First-principles data

## CeZrF7 (space group P21)
r2SCAN+rVV10 results
volume: 16.6 Å^3/atom
measured: volume = 16.54 Å³/atom (diffraction)

## CaRa3N2F2 (space group Cm, monoclinic)
DFT-r2SCAN results
volume: 22.4 Å^3/atom

## SnTi4 (space group P21/m, monoclinic)
DFT-r2SCAN results
volume: 18.1 Å^3/atom

## natroxalate (sodium oxalate)
DFT-r2SCAN results
volume: 11.6 Å^3/atom
measured: volume = 11.92 Å³/atom (295 K, diffraction)

## GaKTe2 (space group I-42d, tetragonal)
r2SCAN+rVV10 results
volume: 35.1 Å^3/atom

## Nb7TiLa4Li8O28 (space group Cm, monoclinic)
DFT-r2SCAN results
volume: 11.8 Å^3/atom

## Ba2TeCl2 (space group Pnma, orthorhombic)
DFT-r2SCAN results
volume: 36.7 Å^3/atom

## FeNi8 (space group I4/mmm)
DFT-r2SCAN results
volume: 10.6 Å^3/atom

## Ni2Zr2Hf3 (space group C2/m, monoclinic)
DFT-r2SCAN results
volume: 19.2 Å^3/atom

## AlB2 (space group P6/mmm)
DFT-r2SCAN results
volume: 8.5 Å^3/atom

## Nb3H2 (space group C2/m, monoclinic)
DFT-r2SCAN results
volume: 11.9 Å^3/atom

## V5Sn3Li4O16 (space group P1, triclinic)
r2SCAN+U+rVV10 results
volume: 10.7 Å^3/atom